First-principles data

With PBEsol, we obtain for WMoSn [I4/mmm] a calculated band gap of 0.00 eV.
With PBEsol, we obtain for Sr2PtAgN [P4/mmm] a lowest optical phonon at the zone centre (negative if imaginary) of 39.35 cm⁻¹, a resistivity from phonons at 300 K (in the basal plane) of 17.52 μΩ cm, a resistivity from phonons at 300 K (along c) of 5.435 μΩ cm, an electron-phonon coupling constant λ of 0.165 and an electrons' mean free path at 300 K of 18.13 nm.
With rev-vdW-DF2, we obtain for AlB2N3 [Cm] (+2% biaxial strain in the (001) plane) a calculated band gap of 2.73 eV.
With HSE06, we obtain for NdTeF [Cmme] a calculated band gap of 0.66 eV.
Calculations on SrMgCu2Zn2 [P-3m1] (on the lattice of SrMgAu2Zn2) with PBEsol (remark: without LO-TO splitting) yield a highest zone-center phonon frequency of 220 cm-1.
With PBEsol, we obtain for Mo2RuNi [P4/mmm] a density of states within about 0.2 eV of the Fermi level of 0.621 states/eV per atom, a mean Fermi velocity of 4.994 10⁵ m/s, a shear modulus (Hill average) of 132.5 GPa, a Young's modulus (Hill average) of 344.4 GPa, an elastic constant C11 of 381.0 GPa and an elastic constant C12 of 261.6 GPa.
When Ca (Fm-3m) is measured, the Debye temperature is 234 K (calorimetric, low-temperature limit, T to 0 K). When Ca (fcc (A1), Fm-3m) is measured, the transverse speed of sound is 2210 m/s, or 2.21 km/s (348 K). Calculations on hcp Ca [P63/mmc] with r2SCAN yield a transverse speed of sound in a polycrystal of 2.140 km/s and an elastic Debye temperature of 203.0 K.
With r2SCAN, we obtain for In2TaAsO8 [Cmmm] (remark: doubtful) a mean electron effective mass of 0.59 m_e.
With rVV10, we obtain for TaWCSe2 [P3m1] a bulk modulus of 71 GPa.
With PBEsol, we obtain for Au9CdIn2 [P-3m1] a density of states within about 0.4 eV of the Fermi level of 0.314 states/eV per atom.
Calculations on ZnAl2Se4 [P-42m] with HSE06 (remark: doubtful: it includes the strain energy of another functional's geometry) yield a formation energy of -0.98 eV/atom.
Measurements on CdGeAs2 (I-42d) find a highest zone-centre phonon of 273.7 cm⁻¹ (room-temperature micro-Raman). With PET-MAD-S 1.6 (machine-learned potential), we obtain for chalcopyrite CdGeAs2 (remark: without LO-TO splitting) a highest zone-center phonon frequency of 259 cm-1.
With PBEsol, we obtain for AgZnInS3 [Cm] a lowest optical phonon at the zone centre (negative if imaginary) of 40.03 cm⁻¹.
With LDA, we obtain for SrPdNiZn [R3m] a density of states within about 0.2 eV of the Fermi level of 0.641 states/eV per atom and a mean Fermi velocity of 4.300 10⁵ m/s.
Calculations on NaSbSe2 [R-3m] (biaxial ε∥ = -1.5%, (11-20) plane) with PBEsol+D3(BJ) yield a volume of 24.1 Å³/atom.
With HSE06, we obtain for GaAl3N2As2 [P3m1] (using the GaAl3N2P2 cell parameters) a density of states within about 0.2 eV of the Fermi level of 0.058 states/eV per atom.
Calculations on AgZn2AlTe4 [I-42m] with HISS yield an elastic Debye temperature of 219.9 K.
With PET-MAD-S 1.6 (machine-learned potential), we obtain for Rb5CuSbAs [R3m] (remark: without LO-TO splitting) a highest zone-center phonon frequency of 253 cm-1.
With HSE06, we obtain for Hf3Fe2Ni [P4/mmm] (+1% [100] uniaxial strain) a density of states within about 0.2 eV of the Fermi level of 0.564 states/eV per atom, an energy relative to the unstrained cell of 0.978 meV/atom and a uniaxial stress, positive in tension of 2.112 GPa.
Calculations on ordered Si0.5Ge0.5 [P4322] (+2.4% [001] uniaxial strain) with GFN1-xTB (tight binding) yield an energy relative to the unstrained cell of 3.398 meV/atom and a uniaxial stress, positive in tension of 2.003 GPa.
Calculations on Ga2Se2Te [R-3m] with r2SCAN+rVV10 (remark: without LO-TO splitting) yield a highest zone-center phonon frequency of 236 cm-1.
Calculations on Cs2MgI2Cl2 [I4/mmm] with r2SCAN+D3(BJ)-ATM yield a static dielectric constant of 9.6.
With PBEsol, we obtain for Pt7Ni2 [P-31m] (at 5 GPa) (remark: without LO-TO splitting) a highest zone-center phonon frequency of 225 cm-1.
When unstrained RuAl (Pm-3m) is measured, the band gap is 0 eV (metallic, no gap). With HISS, we obtain for RuAl [P213] (using the PtAl cell parameters) a calculated band gap of 0.00 eV.